Calculated properties

Tl<sub>6</sub>IBr<sub>5</sub> (C2/m) by hybrid DFT (HSE06) → calculated smallest valence-to-conduction band separation at the same k-point 2.66 eV, calculated electronic band gap E<sub>g</sub> with SOC included 2.39 eV, calculated E<sub>g</sub>^dir (with SOC) 2.39 eV
Rb<sub>2</sub>KYbF<sub>6</sub> (P2<sub>1</sub>/c) by hybrid DFT (HSE06) → calculated smallest valence-to-conduction band separation at the same k-point 6.81 eV
Ba<sub>2</sub>CoO<sub>4</sub> (Pnma) by hybrid DFT (HSE06) → calculated smallest valence-to-conduction band separation at the same k-point 3.19 eV
InGeSe3 (P-31m) by GW (G₀W₀@r²SCAN) → calculated smallest valence-to-conduction band separation at the same k-point 1.98 eV, QP weight at the VBM 0.77, Z(CBM) 0.79, calculated electronic band gap E<sub>g</sub> with SOC included 1.57 eV, calculated E<sub>g</sub>^dir (with SOC) 1.87 eV
B2P2N2Br4Cl6 (Cmce) by hybrid DFT (HSE06) → calculated smallest valence-to-conduction band separation at the same k-point 4.52 eV, calculated electronic band gap E<sub>g</sub> with SOC included 4.39 eV
KAgSeO4 (P31c) by hybrid DFT (HSE06) → calculated smallest valence-to-conduction band separation at the same k-point 4.13 eV, calculated electronic band gap E<sub>g</sub> with SOC included 3.70 eV
BaCoF4 (Cc) by hybrid DFT (HSE06) → calculated smallest valence-to-conduction band separation at the same k-point 5.14 eV
C<sub>2</sub>H<sub>18</sub>MgN<sub>2</sub>O<sub>12</sub>S<sub>2</sub> (P-1) by r²SCAN+rVV10 → calculated smallest valence-to-conduction band separation at the same k-point 6.31 eV
TlInMo<sub>2</sub>O<sub>8</sub> (Pnma) by hybrid DFT (HSE06) → calculated smallest valence-to-conduction band separation at the same k-point 5.01 eV, calculated electronic band gap E<sub>g</sub> with SOC included 4.88 eV, calculated E<sub>g</sub>^dir (with SOC) 5.00 eV
C<sub>16</sub>H<sub>14</sub>O<sub>5</sub> (P-1) by hybrid DFT (HSE06) → calculated smallest valence-to-conduction band separation at the same k-point 2.61 eV, calculated electronic band gap E<sub>g</sub> with SOC included 2.48 eV
In<sub>3</sub>AlN<sub>4</sub> (Cm) by GW (G₀W₀@r²SCAN) → calculated smallest valence-to-conduction band separation at the same k-point 1.46 eV, QP weight at the VBM 0.75, Z(CBM) 0.79, calculated electronic band gap E<sub>g</sub> with SOC included 1.46 eV, calculated E<sub>g</sub>^dir (with SOC) 1.46 eV
CaMoSbO<sub>6</sub> (C2/c) by hybrid DFT (HSE06) → calculated smallest valence-to-conduction band separation at the same k-point 1.87 eV
KFeCl<sub>2</sub>F (P4/mmm) by r²SCAN+U → calculated smallest valence-to-conduction band separation at the same k-point 3.51 eV
copper silver sulfide (Fddd) by DFT (r2SCAN) → calculated smallest valence-to-conduction band separation at the same k-point 1.29 eV [measured: AgCuS (room-temperature orthorhombic (beta), Cmc21): band gap = 1.25 eV (powder, 300 K, diffuse reflectance)]
Cs<sub>6</sub>SI<sub>2</sub>Cl<sub>2</sub> (C2/m) by hybrid DFT (HSE06) → calculated smallest valence-to-conduction band separation at the same k-point 2.72 eV, calculated electronic band gap E<sub>g</sub> with SOC included 2.72 eV, calculated E<sub>g</sub>^dir (with SOC) 2.72 eV
MnAlCl<sub>6</sub> (C2) by hybrid DFT (HSE06) → calculated smallest valence-to-conduction band separation at the same k-point 1.54 eV
K<sub>2</sub>Fe<sub>2</sub>Cl<sub>7</sub> (C2/m) by hybrid DFT (HSE06) → calculated smallest valence-to-conduction band separation at the same k-point 1.29 eV
KGaAs2O7 (P-1) by hybrid DFT (HSE06) → calculated smallest valence-to-conduction band separation at the same k-point 5.14 eV, calculated electronic band gap E<sub>g</sub> with SOC included 5.06 eV
BiSnO<sub>2</sub>F (P2<sub>1</sub>/m) by hybrid DFT (HSE06) → calculated smallest valence-to-conduction band separation at the same k-point 3.07 eV, calculated electronic band gap E<sub>g</sub> with SOC included 2.24 eV, calculated E<sub>g</sub>^dir (with SOC) 2.72 eV
lithium aluminum tetrabromide (I-4) by hybrid DFT (HSE06) → calculated smallest valence-to-conduction band separation at the same k-point 5.86 eV, calculated electronic band gap E<sub>g</sub> with SOC included 5.67 eV
ZnMnGe<sub>2</sub>O<sub>6</sub> (P2<sub>1</sub>/c) by hybrid DFT (HSE06) → calculated smallest valence-to-conduction band separation at the same k-point 2.78 eV
La<sub>2</sub>Te<sub>4</sub>SO<sub>14</sub> (P-1) by DFT (r2SCAN) → calculated smallest valence-to-conduction band separation at the same k-point 3.98 eV, calculated electronic band gap E<sub>g</sub> with SOC included 3.83 eV
AlCr<sub>5</sub>S<sub>8</sub> (F-43m) by hybrid DFT (HSE06) → calculated smallest valence-to-conduction band separation at the same k-point 1.46 eV
monostrontium ruthenate (P6<sub>3</sub>mc) by hybrid DFT (HSE06) → calculated smallest valence-to-conduction band separation at the same k-point 1.63 eV